MoNBr (Cmmm), at p = 6 GPa by HSE06 hybrid DFT => theoretical E_gap 0.00 eV
Mg2TiSiO6 (Cm) by HSE03 => theoretical E_gap 4.93 eV
zinc-blende ZnS by DFT-LDA => theoretical E_gap 2.37 eV; vs lab value: band gap = 3.6 eV (sphalerite, at Γ)
MgMnTe2 (P-4m2), +1.2% [001] uniaxial strain by r2SCANh => theoretical E_gap 3.37 eV
EuScMn4P4 (P2/m) by GGA-PBEsol => theoretical E_gap 0.00 eV
In4NP3 (R3m) by HSE03 => theoretical E_gap 0.00 eV
Ca3GeO (Pm-3m), constrained to the Ca3PbO lattice by r2SCAN meta-GGA => theoretical E_gap 0.35 eV; vs lab value: Ca3GeO (Imma): optical gap = 0.8 eV (from a Tauc plot for a direct gap, at room temperature, by diffuse reflectance, on a pressed powder)
Pb2SSe (R-3m), at p = 0.5 GPa by rSCAN => theoretical E_gap 0.44 eV; vs lab value: PbS0.5Se0.5 (alloy, Fm-3m) at ambient pressure: band gap = 0.33 eV (300 K)